First-principles data

## SeTeW (P63mc, No. 186)
r2SCAN+D4 results
atomic volume: 23 Å3/atom

## nickel metavanadate (C2/m, No. 12)
r2SCAN+U results
remark: the magnetic order is undecided
maximum on-site magnetic moment: 1.69 μB
saturation magnetization: 0.00 T
ferromagnetic stabilization energy relative to the lowest competing magnetic order: -0.4 meV per magnetic atom

## Ta2Ni3Pt (P4mm)
a learned potential, which relaxed it where DFT didn't results
volume from machine-learning force field relaxation without DFT refinement: 13.73 Å3/atom
formation energy from geometry optimization with a machine learning interatomic potential alone: -0.421 eV/atom
distance to the convex hull for the structure optimised solely with a machine-learnt potential: 27 meV atom⁻¹

## As3Hf2PS4 (R3m, No. 160)
HSE06 hybrid DFT results
calculated smallest direct gap: 1.45 eV

## H2Se4TaV (P-6m2, No. 187)
r2SCAN meta-GGA results
heat of formation: -0.7 eV/atom

## sodium titanium oxide (Na2TiO3) (Cmc21, No. 36)
HSE06 hybrid DFT results
heat of formation: -2.5 eV/atom
expt.: Na2TiO3 (A): formation enthalpy -1576.1 kJ/mol (298 K)

## defect chalcopyrite HgGa2S4 (I-4)
r2SCAN+rVV10 results
crystal density: 4.96 g/cm^3
energy above the convex hull of competing phases: -26 meV atom⁻¹
atomisation energy per atom: 3.41 eV/atom
expt.: density 5 g/cm³ (defect chalcopyrite)

## LiSrAs (P-62m)
r2SCAN meta-GGA results
heat of formation: -1.2 eV/atom

## cesium chromium titanium chloride (Cs2CrTiCl6) (C2/m, No. 12)
r2SCAN+U results
atomic volume: 29 Å3/atom

## B4CLiN3 (Cmcm, No. 63)
r2SCAN meta-GGA results
magnetic moment: 0.0 μ_B/atom

## beryllium tetrafluoroborate (Cc, No. 9)
r2SCAN meta-GGA results
heat of formation: -3.1 eV/atom

## EuBO3 (Pnma)
r2SCAN meta-GGA results
atomic volume: 11 Å3/atom
expt.: EuBO3 (P-1): volume 11.64 Å³/atom (diffraction)